Q: What does SevenNet-0 (machine-learned potential) give for KCdAs [P4/nmm, tetragonal]?
A: The mean atomic volume is 28.8 Å3/atom.

Q: What does revTPSS give for ordered AlP0.5As0.5 [R-3m, rhombohedral] (+2.4% biaxial strain in the (0001) plane)?
A: The mean atomic volume is 17.4 Å3/atom.

Q: What does r2SCAN meta-GGA give for Ba2ZnSi [Amm2, orthorhombic]?
A: The mean atomic volume is 33.9 Å3/atom.

Task: estimate the DFT-LDA result for KLiZnSe2 [I-4m2, tetragonal].
Answer: mean atomic volume 21.3 Å3/atom

Q: What does DFT (PBEsol) give for half-Heusler TiNiSb?
A: The mean atomic volume is 16.9 Å3/atom.
In the lab, TiNiSb (F-43m) shows a volume of 16.92 Å³/atom (diffraction).

Task: estimate the r2SCAN meta-GGA result for ordered Ga0.6Al0.4N [R3m, rhombohedral].
Answer: mean atomic volume 11.0 Å3/atom

Q: What does DFT (PBEsol) give for InGa2P3 [P3m1, trigonal] (+0.8% biaxial strain in the (0001) plane)?
A: The mean atomic volume is 22.0 Å3/atom.

Task: estimate the N12 result for KRbZnSe2 [Ima2, orthorhombic].
Answer: mean atomic volume 30.7 Å3/atom

Task: estimate the HSE06 hybrid DFT result for Al4N3As [Pmm2, orthorhombic].
Answer: mean atomic volume 12.6 Å3/atom

Q: What does DFT (PBEsol) give for CdSiSb2 [I-42d]?
A: The mean atomic volume is 29.8 Å3/atom.

Task: estimate the SCAN result for RbZnP [P6_3/mmc, hexagonal].
Answer: mean atomic volume 25.9 Å3/atom

Task: estimate the DFT-LDA result for CsRbS [F-43m, cubic].
Answer: mean atomic volume 38.1 Å3/atom